Calculated properties

We ran WC on the (100) surface of Co2C [Pnnm] (10.8 Å film) (remark: doubtful: it includes the strain energy of another functional's geometry) and found that its surface energy is 2.80 J/m².

When Fe2CoPt3Ni2 [Fmm2, orthorhombic] is calculated with DFT-PBEsol, the volume is 12.6 Å³ per atom.

When Ge2Si2C [R3m, rhombohedral] is calculated with DFT-r2SCAN (remark: doubtful: it includes the strain energy of another functional's geometry), the formation energy is 0.38 eV per atom.

When a two-dimensional structure of NiClI [R3m, rhombohedral] (2 layers) is calculated with DFT (LDA), the cleavage energy is 0.23 J/m².

We ran DFT-r2SCAN on a neutral vacancy on the W sublattice in WIrO4 [I41md, tetragonal] (24-atom cell) and found that its density of states within about 0.4 eV of the Fermi level is 0.341 states/eV per atom.

When a two-dimensional structure of PdPtCl4 is calculated with DFT-HSE06, the electron affinity is 4.59 eV.

When ordered In0.5Al0.5Sb [P-4m2, tetragonal] is calculated with DFT-r2SCAN, the lattice constant a is 4.500 Å and the lattice constant c is 6.363 Å.

When the (11-20) surface of Al5PAs3Sb [R3m, rhombohedral] (8.1 Å film) is calculated with DFT (LDA), the electron affinity is 4.51 eV.

We ran PET-MAD-S 1.6 (machine-learned potential) on BeGeAs2 [P3m1, trigonal] and found that its elastic constant C44 is 37.38 GPa, its Poisson's ratio (Hill average) is 0.217, its longitudinal speed of sound in a polycrystal is 5.215 km/s, its transverse speed of sound in a polycrystal is 3.135 km/s and its elastic Debye temperature is 380.0 K.

We ran r2SCAN+D3(BJ) on NbMo3S8 [Pmm2, orthorhombic] and found that its lattice constant a is 3.215 Å, its lattice constant b is 12.16 Å and its lattice constant c is 5.570 Å.

When β-brass (CuZn) [Pm-3m, cubic] is calculated with DFT-PBE, the formation energy is -0.08 eV per atom. Experiment gives it a formation enthalpy of -23.9 kJ/mol.

We ran PBE0@PBE on a two-dimensional structure of monoclinic germanium phosphide (2 layers) and found that its ionization potential is 5.75 eV.

We ran optB88-vdW on RbAuI3 [C2/m] and found that its volume is 41.3 Å³ per atom. In the lab, it shows a volume of 40.85 Å³/atom (295 K, diffraction).

We ran DFT-HSE06 on HfVO4 [P21, monoclinic] and found that its net magnetic moment is 0.17 μB per atom.

We ran DFT-PBE on the (11-20) surface of GeSi2 [P3m1, trigonal] (7.9 Å film, hydrogen-capped) and found that its surface energy relative to the bulk and H2 molecules is 0.188 J/m².

We ran DFT (LDA) on CsRbFCl [P4mm, tetragonal] and found that its volume is 30.9 Å³ per atom.

When the (11-20) surface of ordered ZnS0.5Se0.5 [P3m1, trigonal] (9.9 Å film) is calculated with DFT-PBE, the mean distance to the nearest neighbour is 2.357 Å, the distance between the film's outermost nuclei is 8.498 Å and the shortest distance between two atoms is 2.259 Å.

When a sheet of Bi2Te2Se is calculated with rSCAN, the ionization potential is 5.75 eV.

We ran DFT-PBEsol on Cd2HfZrO6 [R3, rhombohedral] and found that its hole mass (harmonic mean over directions) is 2.191 m_e and its energy of mixing from CdZrO3 and CdHfO3 in the R3c structure is 0.434 meV/atom.

When the (001) surface of cubic scandium nitride (6.8 Å film) is calculated with LAK, the electron affinity is 3.01 eV.

When Ti4TaNbMoAl9 [Pmmm, orthorhombic] is calculated with DFT-PBE, the volume is 16.1 Å³ per atom.

When the (10-10) surface of AlCu [R-3m, rhombohedral] (4.0 Å film) is calculated with DFT-PBE, the mean distance to the nearest neighbour is 2.511 Å, the distance between the film's outermost nuclei is 2.665 Å and the shortest distance between two atoms is 2.496 Å.

We ran MACE-MPA-0 (machine-learned potential) on ordered NbAs1.5P0.5 [C2/m, monoclinic] and found that its volume is 17.6 Å³ per atom.

We ran PET-OMAD-S (machine-learned potential) on Ba4Zn2BiSb3 [Cm, monoclinic] and found that its bulk modulus is 32 GPa.